Task: estimate the HSEsol result for brown phase BaNd2CuO5 (remark: 4f levels left out).
Answer: theoretical smallest direct gap 3.71 eV

Task: estimate the BLYP result for SrBi2O6 in P-31m.
Answer: theoretical smallest direct gap 1.21 eV

Q: What does G0W0@HSE06 give for rhombohedral SbI3 in R-3 (on the r2SCAN+rVV10 structure)?
A: The theoretical smallest direct gap is 3.11 eV.
Measurements on it find a band gap of 2.3 eV.

Task: estimate the r2SCAN+rVV10 result for KAsSe2 in Cc.
Answer: theoretical smallest direct gap 1.87 eV

Q: What does LAK give for stephanite (Ag5SbS4) (using the r²SCAN-relaxed structure)?
A: The theoretical smallest direct gap is 1.40 eV.
In the lab, it shows a band gap of 1.62 eV (stephanite, powder, diffuse reflectance spectroscopy).

Task: estimate the DD-r2SCANH result for BiTeI in P3m1 (on the r2SCAN+rVV10 structure).
Answer: theoretical smallest direct gap 1.87 eV
In the lab, BiTeI (P-3m1) shows a band gap of 0.38 eV.

Task: estimate the PBE+U result for LaVI5O16 in P21/c.
Answer: theoretical smallest direct gap 2.16 eV

Q: What does r2SCANh give for rhombohedral boron carbide?
A: The theoretical smallest direct gap is 2.47 eV.
In experiments on it, the band gap is 2.0 eV (icosahedral).

Task: estimate the vdW-DF2 result for In4(P2S6)3 in P2_1/c.
Answer: theoretical smallest direct gap 0.99 eV

Task: estimate the HSE06 with spin-orbit coupling result for orthorhombic silver chromate (using the r²SCAN-relaxed structure).
Answer: theoretical smallest direct gap 2.53 eV

Q: What does HSE06 with spin-orbit coupling give for Bi2CdS4 in C2/m (cell and ions relaxed in r2SCAN+rVV10)?
A: The theoretical smallest direct gap is 1.69 eV.

Task: estimate the HSE06 with spin-orbit coupling result for La2ZrS5 in Pnma (using the r²SCAN-relaxed structure).
Answer: theoretical smallest direct gap 1.85 eV